Calculated properties

We ran PBE+D3(BJ) on Mo1 Re1 S8 W2 (P3m1, #156) (ε_biax = +0.8% in the (11-20) plane) and found that its lattice constant a is 3.166 Å, its lattice constant c is 24.24 Å, its density is 7.188 g/cm³, its mean distance to the nearest neighbour is 2.403 Å, its shortest distance from Re to its first shell of neighbours is 2.392 Å and its longest distance from Re to its first shell of neighbours is 2.400 Å.
We ran PBE+D3(BJ) on Se (P3121, #152) (ε_biax = +1.5% in the (0001) plane) and found that its lattice constant a is 4.120 Å, its lattice constant c is 5.096 Å, its density is 5.250 g/cm³, its mean distance to the nearest neighbour is 2.437 Å, its shortest distance from Se to its first shell of neighbours is 2.437 Å and its longest distance from Se to its first shell of neighbours is 2.437 Å. Experiment gives unstrained Se (hexagonal-rhombohedral (grey, metallic), P3121) a density of 4.82 g/cm³. Experiment gives unstrained Se (trigonal A8, P3121) a = 4.364, c = 4.959 Å (298 K).
When Ir2 Ni1 Pt1 Si4 (Pm, #6) (ε_biax = +1.2% in the (100) plane) is calculated with DFT (PBEsol), the lattice constant a is 5.275 Å, the lattice constant b is 3.540 Å, the lattice constant c is 6.053 Å, the density is 11.03 g/cm³, the mean distance to the nearest neighbour is 2.390 Å and the shortest distance from Pt to its first shell of neighbours is 2.395 Å.
When Sn1 Ti2 Zn1 (Pmmm, #47) (under 4.5 GPa) is calculated with DFT (PBEsol), the lattice constant a is 2.892 Å, the lattice constant b is 3.968 Å, the lattice constant c is 5.621 Å, the density is 7.204 g/cm³, the mean distance to the nearest neighbour is 2.724 Å and the shortest distance from Ti to its first shell of neighbours is 2.649 Å.
We ran DFT (PBEsol) on Si4 Ta1 Ti2 Zr1 (Pmmm, #47) (under 4 GPa) and found that its lattice constant a is 3.613 Å, its lattice constant b is 4.373 Å, its lattice constant c is 7.551 Å, its density is 6.686 g/cm³, its mean distance to the nearest neighbour is 2.597 Å and its shortest distance from Si to its first shell of neighbours is 2.580 Å.
When Mg1 O4 Zn3 (I-42m, #121) is calculated with DFT (r2SCAN), the lattice constant a is 4.561 Å, the lattice constant c is 9.106 Å, the density is 4.987 g/cm³ and the mean distance to the nearest neighbour is 1.967 Å.
When Pb3 Si2 Sn3 (Pmm2, #25) is calculated with DFT (PBEsol), the lattice constant a is 4.408 Å, the lattice constant b is 4.503 Å, the lattice constant c is 13.22 Å, the density is 6.542 g/cm³, the mean distance to the nearest neighbour is 2.736 Å and the shortest distance from Pb to its first shell of neighbours is 2.708 Å.
We ran PBE+U on F2 Mo1 O3 V1 (Cmcm, #63) and found that its lattice constant a is 3.595 Å, its lattice constant b is 10.42 Å and its lattice constant c is 10.12 Å.
We ran DFT (r2SCAN) on N5 Ta3 (Imm2, #44) (ε_biax = +3% in the (001) plane) and found that its lattice constant a is 3.531 Å, its lattice constant b is 10.95 Å, its lattice constant c is 5.000 Å, its density is 10.53 g/cm³, its mean distance to the nearest neighbour is 2.025 Å and its shortest distance from N to its first shell of neighbours is 1.995 Å. When unstrained N5 Ta3 (Ti3O5 type, C2/m) is measured, the density is 10.04 g/cm³ (calculated from lattice constants, electron diffraction).
When C3 Ge2 Nb1 Si4 (P3m1, #156) (under 12 GPa) is calculated with DFT (PBEsol), the lattice constant a is 2.957 Å, the lattice constant c is 16.72 Å, the density is 5.071 g/cm³, the mean distance to the nearest neighbour is 2.022 Å, the shortest distance from C to its first shell of neighbours is 1.807 Å and the longest distance from C to its first shell of neighbours is 1.887 Å.
We ran DFT (PBEsol) on Ge1 Si1 (R-3m, #166) and found that its lattice constant a is 3.920 Å, its lattice constant c is 19.18 Å, its density is 3.932 g/cm³, its mean distance to the nearest neighbour is 2.372 Å, its shortest distance from Si to its first shell of neighbours is 2.346 Å and its longest distance from Si to its first shell of neighbours is 2.399 Å.
When Pb2 S1 Te1 (R-3m, #166) (ε_biax = -0.5% in the (11-20) plane) is calculated with DFT (PBEsol), the lattice constant a is 4.347 Å, the lattice constant c is 21.21 Å, the density is 8.202 g/cm³, the mean distance to the nearest neighbour is 3.014 Å, the shortest distance from Te to its first shell of neighbours is 3.179 Å and the longest distance from Te to its first shell of neighbours is 3.188 Å.
When Fe6 Pr2 Sn3 (Amm2, #38) is calculated with DFT (PBE), the lattice constant a is 4.261 Å, the lattice constant b is 11.66 Å and the lattice constant c is 8.679 Å.
We ran DFT (PBE) on Ag2I3 (R-3c) (at 8 GPa) and found that its lattice constant a is 6.857 Å, its lattice constant c is 19.96 Å, its density is 7.311 g/cm³, its mean distance to the nearest neighbour is 2.869 Å, its shortest distance from Ag to its first shell of neighbours is 2.869 Å and its longest distance from Ag to its first shell of neighbours is 2.871 Å.
We ran DFT (PBEsol) on Y3AlO6 (Cm) (-1.2% biaxial strain in the (001) plane) and found that its lattice constant a is 13.04 Å, its lattice constant b is 3.415 Å, its lattice constant c is 6.131 Å, its density is 4.743 g/cm³, its mean distance to the nearest neighbour is 2.006 Å and its shortest distance from Y to its first shell of neighbours is 2.111 Å.
When Ni1 P8 W1 (P-31c, #163) is calculated with DFT (PBE), the lattice constant a is 6.245 Å and the lattice constant c is 8.783 Å.
We ran DFT (r2SCAN) on Hf1 O2 (C2/m, #12) and found that its lattice constant a is 13.07 Å, its lattice constant b is 3.950 Å, its lattice constant c is 6.961 Å, its density is 8.138 g/cm³, its mean distance to the nearest neighbour is 1.984 Å and its β of the conventional cell is 107.1 °. As measured, Hf1 O2 (tetragonal, P42/nmc) has a density of 10.01 g/cm³ (high-temperature phase).
We ran DFT (PBEsol) on In3GaN4 (Cm) (+1.2% biaxial strain in the (100) plane) and found that its lattice constant a is 12.62 Å, its lattice constant b is 3.484 Å, its lattice constant c is 6.052 Å, its density is 6.673 g/cm³, its mean distance to the nearest neighbour is 2.058 Å and its shortest distance from Ga to its first shell of neighbours is 1.970 Å.
We ran DFT (PBE) on Al2 Ga1 In1 O6 (P-3m1, #164) (ε_biax = -0.8% in the (0001) plane) and found that its lattice constant a is 3.167 Å, its lattice constant c is 12.03 Å, its density is 5.314 g/cm³, its mean distance to the nearest neighbour is 1.928 Å, its shortest distance from Ga to its first shell of neighbours is 2.077 Å and its longest distance from Ga to its first shell of neighbours is 2.077 Å.
We ran PBE+D3(BJ) on Al1 B3 N4 (Imm2, #44) (under 1.5 GPa) and found that its lattice constant a is 2.635 Å, its lattice constant b is 12.21 Å, its lattice constant c is 4.702 Å, its density is 2.534 g/cm³, its mean distance to the nearest neighbour is 1.498 Å and its shortest distance from Al to its first shell of neighbours is 1.659 Å.
When Bi1 Se2 Tl1 (R-3m, #166) (ε_biax = +2% in the (0001) plane) is calculated with DFT (PBEsol), the lattice constant a is 4.322 Å, the lattice constant c is 21.56 Å, the density is 8.158 g/cm³, the mean distance to the nearest neighbour is 3.023 Å, the shortest distance from Se to its first shell of neighbours is 2.968 Å and the longest distance from Se to its first shell of neighbours is 3.190 Å. As measured, unstrained Bi1 Se2 Tl1 (rhombohedral, R-3m) has a = 4.24, c = 22.33 Å.
When TaNbW2Se8 (Pmm2) (+1.6% biaxial strain in the (010) plane) is calculated with rev-vdW-DF2, the lattice constant a is 3.427 Å, the lattice constant b is 12.87 Å, the lattice constant c is 5.945 Å, the density is 8.063 g/cm³, the mean distance to the nearest neighbour is 2.583 Å and the shortest distance from Ta to its first shell of neighbours is 2.584 Å.
We ran DFT (PBEsol) on Hg1 S2 Zn1 (P3m1, #156) (ε_biax = -2.4% in the (0001) plane) and found that its lattice constant a is 3.853 Å, its lattice constant c is 6.697 Å, its density is 6.364 g/cm³, its mean distance to the nearest neighbour is 2.357 Å, its shortest distance from S to its first shell of neighbours is 2.298 Å and its longest distance from S to its first shell of neighbours is 2.513 Å.
We ran DFT (PBEsol) on LiBiZr2Se6 (Pmm2) and found that its lattice constant a is 5.146 Å, its lattice constant b is 10.35 Å, its lattice constant c is 5.333 Å, its density is 5.101 g/cm³, its mean distance to the nearest neighbour is 2.583 Å and its shortest distance from Bi to its first shell of neighbours is 2.786 Å.
When TiSi2NbC4 (P3m1) (-1.6% biaxial strain in the (0001) plane) is calculated with DFT (PBEsol), the lattice constant a is 3.128 Å, the lattice constant c is 10.94 Å, the density is 4.389 g/cm³, the mean distance to the nearest neighbour is 1.926 Å, the shortest distance from Nb to its first shell of neighbours is 2.035 Å and the longest distance from Nb to its first shell of neighbours is 2.136 Å.
We ran DFT (PBE) on Hf1 O4 Ti1 (Pmmn, #59) (under 15 GPa) and found that its lattice constant a is 3.425 Å, its lattice constant b is 3.455 Å, its lattice constant c is 10.04 Å, its density is 8.118 g/cm³, its mean distance to the nearest neighbour is 1.974 Å and its shortest distance from Ti to its first shell of neighbours is 1.937 Å. Experimentally, Hf1 O4 Ti1 (Pbcn) at ambient pressure has a density of 7.21 g/cm³.
We ran PBE+U on Li2 Mn1 O8 V3 (P31c, #159) and found that its lattice constant a is 5.925 Å and its lattice constant c is 9.903 Å.
When Si10 V1 W4 (I4/mmm, #139) is calculated with DFT (PBE), the lattice constant a is 3.212 Å, the lattice constant c is 39.30 Å, the density is 8.742 g/cm³, the mean distance to the nearest neighbour is 2.586 Å, the shortest distance from Si to its first shell of neighbours is 2.487 Å and the longest distance from Si to its first shell of neighbours is 2.670 Å.
When Ca1 P2 Zn2 (P-3m1, #164) is calculated with DFT (PBEsol), the lattice constant a is 3.987 Å, the lattice constant c is 6.732 Å, the density is 4.171 g/cm³, the mean distance to the nearest neighbour is 2.506 Å, the shortest distance from Zn to its first shell of neighbours is 2.408 Å and the longest distance from Zn to its first shell of neighbours is 2.503 Å. Experiment gives it a = 4.038, c = 6.836 Å (trigonal P-3m1 Zintl phase, powder X-ray diffraction refinement).
When Mo1 N2 W1 (P3m1, #156) ([11-20] axis strained uniaxially by +1.2%) is calculated with DFT (PBEsol), the lattice constant a is 2.836 Å, the lattice constant c is 11.38 Å, the density is 12.79 g/cm³, the mean distance to the nearest neighbour is 2.145 Å, the shortest distance from W to its first shell of neighbours is 2.121 Å and the longest distance from W to its first shell of neighbours is 2.234 Å.
When rhombohedral perovskite LaAlO3 (ε_biax = +2% in the (11-20) plane) is calculated with DFT (LDA), the lattice constant a is 5.372 Å, the lattice constant c is 13.21 Å, the density is 6.567 g/cm³, the mean distance to the nearest neighbour is 2.018 Å, the shortest distance from Al to its first shell of neighbours is 1.889 Å and the longest distance from Al to its first shell of neighbours is 1.912 Å. As measured, unstrained LaAlO3 (perovskite, R-3c) has a = 3.778 Å (pseudocubic one-formula cell). As measured, unstrained LaAlO3 (pseudocubic perovskite, R-3c) has a density of 6.51 g/cm³ (single crystal, 298 K).
When Ba2TiSnO6 (P4/mmm) (-1% biaxial strain in the (001) plane) is calculated with DFT (PBE), the lattice constant a is 5.745 Å, the lattice constant c is 4.156 Å, the density is 6.504 g/cm³, the mean distance to the nearest neighbour is 2.185 Å, the shortest distance from Ba to its first shell of neighbours is 2.873 Å and the longest distance from Ba to its first shell of neighbours is 2.906 Å.